Simulation summary

With DD-RSH-CAM, we obtain for C16H10ZnN4O2 in P-1 (pressure: 1 GPa) a calculated minimum vertical band gap of 4.532 eV.

With r2SCAN+rVV10, we obtain for C12H8AgN5O3 in C2 a calculated minimum vertical band gap of 1.867 eV.

Calculations on B-type O3Sc2 (pressure: 1.5 GPa) with SG4 yield a calculated minimum vertical band gap of 3.783 eV. When O3Sc2 (Ia-3) at ambient pressure is measured, the optical gap is 5.65 eV (polycrystal, Tauc analysis of the UV absorption edge).

Calculations on AlAs8Ga4In3 in Pm with GW (G₀W₀@r2SCAN) yield a calculated minimum vertical band gap of 0.746 eV.

With PBE0, we obtain for Ba2La2O5 in P21/c (remark: doubtful: the step to a band edge, which was taken from another method's bands, may not hold here) a calculated minimum vertical band gap of 6.065 eV.

With MS0, we obtain for HINa2 in P4/mmm a calculated minimum vertical band gap of 3.761 eV.

With PBEsol+SOC, we obtain for CsScSe2 in R-3m a calculated minimum vertical band gap of 1.736 eV.

With HSE06, we obtain for Cd3Mg2S3Se2 in Imm2 (+1% axial strain along [001] at fixed cross-section) a calculated minimum vertical band gap of 2.321 eV, a total energy per atom referenced to zero strain of 0.387 meV per atom and a uniaxial stress (tension positive) of 0.663 GPa.

Calculations on Al2AuCuSe4 in I-4 (pressure: 4 GPa) with HSEsol yield a calculated minimum vertical band gap of 1.902 eV.

Calculations on B3 MgTe with HSE06 yield a calculated minimum vertical band gap of 3.255 eV and a harmonic mean of the directional hole effective masses of 0.426 mₑ. As measured, it has a band gap of 3.67 eV (2 K).

Calculations on SrHOCl in P63mc with HSE06 yield a calculated minimum vertical band gap of 6.554 eV.

Calculations on MgHg2ZnTe4 in P-4m2 (+0.5% uniaxial strain along [001]) with r2SCAN+rVV10+SOC yield a calculated minimum vertical band gap of 0.461 eV.

Calculations on CdGeNa2S4 in I-42m with B1WC yield a calculated minimum vertical band gap of 2.973 eV.

Calculations on AlFeH6Na in P312 (+0.75% (0001) biaxial strain) with HSE06 yield a calculated minimum vertical band gap of 3.500 eV, a total energy per atom referenced to zero strain of 0.502 meV per atom and a mean in-plane stress σ∥ (positive = tensile) of 1.321 GPa.

With GW (G₀W₀@r2SCAN), we obtain for Ba2ZnS3 in Pnma (+1.6% biaxial strain in the (001) plane) a calculated minimum vertical band gap of 3.245 eV. Experiment gives unstrained Ba2ZnS3 (Pnma) a band gap of 3.18 eV (powder, optical absorption spectrum).

With HSE06+D3(BJ), we obtain for C18H12Br4 in P-1 (pressure: 6 GPa) a calculated minimum vertical band gap of 1.776 eV.

Calculations on IrLiNbTl in F-43m (in the LiNbIrAl lattice) with HSE06 yield a calculated minimum vertical band gap of 1.704 eV and a harmonic mean of the directional hole effective masses of 0.267 mₑ.

Calculations on Br2Cl2H2LiRb in C2 (uniaxial [010] strain of -2.4%) with PBEsol yield a calculated minimum vertical band gap of 4.622 eV.

With M05, we obtain for TeZn in R3m a calculated minimum vertical band gap of 2.972 eV. Measurements on TeZn (F-43m) find a band gap of 2.26 eV (298 K).

Calculations on NaMg2AlSeS3 in Cm (+1% biaxial strain in the (010) plane) with mTASK yield a calculated minimum vertical band gap of 6.045 eV.

With WC, we obtain for double perovskite Br6Cs2NaY a calculated minimum vertical band gap of 4.172 eV.

With GW (G₀W₀@HSE06), we obtain for K3AlF6 in I4/m (on the lattice of Rb3AlF6) a calculated minimum vertical band gap of 10.60 eV.

Calculations on alamosite (O3PbSi) with PBEsol yield a calculated minimum vertical band gap of 3.114 eV.

Calculations on Al2As3B4PSb2 in Cm (uniaxial [010] strain of +3%) with HSE06 yield a calculated minimum vertical band gap of 0.986 eV, a harmonic mean of the directional hole effective masses of 0.261 mₑ, a total energy per atom referenced to zero strain of 8.941 meV per atom and a uniaxial stress (tension positive) of 5.257 GPa.

Calculations on Ag2SSnTe3Zn in Cm with HSE06 yield a calculated minimum vertical band gap of 0.456 eV.

With r2SCAN, we obtain for alpha-quartz GeO2 (uniaxial [1-100] strain of -0.75%) a calculated minimum vertical band gap of 4.141 eV. Measurements on unstrained GeO2 (hexagonal, quartz type, P3121) find a band gap of 6.6 eV.

Calculations on C14H14N4O6 in P-1 (uniaxial [010] strain of -2.4%) with rVV10 yield a calculated minimum vertical band gap of 1.898 eV.

Calculations on AlHg2RbTe4 in I222 with HSE06 yield a calculated minimum vertical band gap of 2.094 eV and a harmonic mean of the directional hole effective masses of 1.057 mₑ.

Calculations on Pb3Se4Sn in C2/m (pressure: 2 GPa) with HSE06 yield a calculated minimum vertical band gap of 0.328 eV.

With GW (G₀W₀@r2SCAN), we obtain for C7H10O5 in P1 a calculated minimum vertical band gap of 8.590 eV.

Calculations on elpasolite-type BiBr6Cs2K with HSE06 yield a calculated minimum vertical band gap of 4.307 eV.

With HSE06+D3, we obtain for C5H14ClN3 in P21/c (pressure: 8 GPa) a calculated minimum vertical band gap of 5.787 eV.